Computed values

[HSE06] trigonal Be5 Mg1 S2 Te4 (P3m1, no. 156): calculated E_gap = 1.4 eV
[PBEsol] tetragonal Al1 In1 Pd2 Ti2 Zn2 (P-4m2, no. 115): calculated E_gap = 0.0 eV
[LDA] cubic S8 Si1 Sn6 (F-43m, no. 216): calculated E_gap = 1.6 eV
[TM] tetragonal Cs2 Ge1 Mg1 Te4 (I-42m, no. 121): calculated E_gap = 1.0 eV
[PBE0] Cu2CdGeTe2Se2 (C2): calculated E_gap = 1.4 eV
[HSE06] tetragonal Sn4 Te5 (I4/m, no. 87): calculated E_gap = 0.0 eV
[LDA] hexagonal tungsten mononitride (P-6m2, no. 187), +1% equibiaxial strain in (10-10): calculated E_gap = 0.0 eV
[HSE06] tetragonal Ga1 Pt2 Sr1 Ti1 (I-4m2, no. 119), (001) plane strained biaxially by -1.5%, remaining dimensions unchanged: calculated E_gap = 0.0 eV
[evGW0@PBEsol] wurtzite GaP (P63mc), at 2 GPa: calculated E_gap = 2.2 eV [measured: GaP (wurtzite, P63mc): band gap = 2.13 eV (nanostructure, 4 K)]
[HSE06] MgO (Fm-3m): calculated E_gap = 6.6 eV [measured: band gap = 7.8 eV (magnesia)]
[HSE12] tetragonal Cd3 Ga1 Sr1 (I4mm, no. 107): calculated E_gap = 0.0 eV
[GW (G₀W₀@r2SCAN)] triclinic Br2 Hg1 I2 Na2 (P1, no. 1), lattice fixed to that of Ag2HgBr2I2: calculated E_gap = 4.4 eV
[vdW-DF3-opt2] tetragonal Ge1 Ir4 Si1 (P4mm, no. 99): calculated E_gap = 0.0 eV
[r2SCAN+D3(BJ)] triclinic Ag1 Au1 Br2 Cl2 (P-1, no. 2), (001) plane strained biaxially by -4.5%, remaining dimensions unchanged: calculated E_gap = 0.4 eV
[r2SCAN+rVV10] trigonal Hf1 S1 Se3 Ti1 (P3m1, no. 156), under 1.5 GPa: calculated E_gap = 0.0 eV
[DD-r2SCANH] tetragonal Ga2 In1 N4 Sc1 (I-4, no. 82): calculated E_gap = 3.4 eV